Calculations on Mg2Pr [Fd-3m] with DFT-r2SCAN yield an electronic density of states near the Fermi level (within about 0.4 eV) of 1.660 states/eV per atom, an electron spin polarization in an energy window around EF of 55.68 % and a maximum site-projected spin moment of 2.222 μ_B. Experimentally, Mg2Pr (Fd-3m) has an ordered moment of 2 μB (for Pr, neutron powder diffraction).
Calculations on V substituting for Nb in NbSi2 [P3112] (1 in 9) with DFT-PBEsol yield an electronic density of states near the Fermi level (within about 0.4 eV) of 0.341 states/eV per atom.
Calculations on a neutral vacancy on the Sn sublattice in Ni4Al3Sn [Im-3m] (calculated in a cell of 32 atoms) with LAK yield an electronic density of states near the Fermi level (within about 0.4 eV) of 0.461 states/eV per atom.
Calculations on rock-salt NbC [Fm-3m] with DFT-PBE (remark: doubtful) yield an electronic density of states near the Fermi level (within about 0.4 eV) of 0.369 states/eV per atom.
With DFT-PBEsol, we obtain for Nb5Se4 [I4/m] an electronic density of states near the Fermi level (within about 0.4 eV) of 0.536 states/eV per atom.
Calculations on MgIr2Si [Fm-3m] with optB88-vdW yield an electronic density of states near the Fermi level (within about 0.4 eV) of 0.481 states/eV per atom.
With DFT-PBEsol, we obtain for Ta substituting for Zr (site 2 of 2) in HfZr2MoB8 [Pmmm] (12.5% Ta) an electronic density of states near the Fermi level (within about 0.4 eV) of 0.249 states/eV per atom.
With rev-vdW-DF2, we obtain for ordered WSe0.5Te1.5 [Pm] an electronic density of states near the Fermi level (within about 0.4 eV) of 0.263 states/eV per atom.
With DFT-PBEsol, we obtain for a neutral Sb self-interstitial in Zr4GeSb7 [Pm] (calculated in a cell of 24 atoms) an electronic density of states near the Fermi level (within about 0.4 eV) of 0.405 states/eV per atom.
Calculations on a neutral vacancy on the C sublattice in Si2CGe [P-4m2] (32-atom supercell, -1% in-plane biaxial strain, (001)-oriented in the ordered crystal's frame) with GFN1-xTB (tight binding) yield an electronic density of states near the Fermi level (within about 0.4 eV) of 0.310 states/eV per atom.
With DFT-PBEsol, we obtain for Ca replacing Sr in B2 SrCd (1 in every 16 substituted) an electronic density of states near the Fermi level (within about 0.4 eV) of 0.710 states/eV per atom.
With DFT-r2SCAN, we obtain for Al replacing Si (site 2 of 4) in ordered Si0.5Sn0.5 [P3m1] (25% Al doping) an electronic density of states near the Fermi level (within about 0.4 eV) of 0.189 states/eV per atom.
With DFT-PBEsol, we obtain for neutral N on the P site in GaAlNP [R3m] (calculated in a cell of 52 atoms) an electronic density of states near the Fermi level (within about 0.4 eV) of 0.154 states/eV per atom.
Calculations on a sheet of NbWS4 with WC yield an electronic density of states near the Fermi level (within about 0.4 eV) of 0.433 states/eV per atom.
With rev-vdW-DF2, we obtain for SnP [P-3m1] an electronic density of states near the Fermi level (within about 0.4 eV) of 0.217 states/eV per atom.
With DFT-PBEsol, we obtain for Fe substituting for Al in Li3Al2 [R-3m] (under +1% of biaxial strain in the (0001) plane ({111} on the underlying cubic axes), 1 in 14) an electronic density of states near the Fermi level (within about 0.4 eV) of 0.311 states/eV per atom, an electron spin polarization in an energy window around EF of -21.65 %, a cell spin magnetic moment of 2.425 μ_B and a maximum site-projected spin moment of 2.244 μ_B.
Calculations on NiAs-type SnCu with DFT-PBEsol yield an electronic density of states near the Fermi level (within about 0.4 eV) of 0.299 states/eV per atom.
Calculations on Sb replacing Sn in a sheet of SnO (12.5% Sb doping) with DFT-PBEsol yield an electronic density of states near the Fermi level (within about 0.4 eV) of 0.331 states/eV per atom.
Calculations on a neutral Ge vacancy (next to 3 C) in Ge3C [P3m1] (36-atom cell) with TPSS yield an electronic density of states near the Fermi level (within about 0.4 eV) of 0.194 states/eV per atom.
With WC, we obtain for Zr replacing Hf (site 5 of 5) in Hf7TiC4N4 [Pmm2] (1 in every 14 substituted) an electronic density of states near the Fermi level (within about 0.4 eV) of 0.195 states/eV per atom.
With vdW-DF2, we obtain for TiTa2NbAl12 [Pmmm] an electronic density of states near the Fermi level (within about 0.4 eV) of 0.254 states/eV per atom.
With rev-vdW-DF2, we obtain for ScHfCu2 [P4/mmm] an electronic density of states near the Fermi level (within about 0.4 eV) of 0.995 states/eV per atom.
With DFT-PBE, we obtain for YSc5N6 [P-3m1] an electronic density of states near the Fermi level (within about 0.4 eV) of 0.035 states/eV per atom.
With LAK, we obtain for Hf8Al3Ge [P422] an electronic density of states near the Fermi level (within about 0.4 eV) of 0.677 states/eV per atom.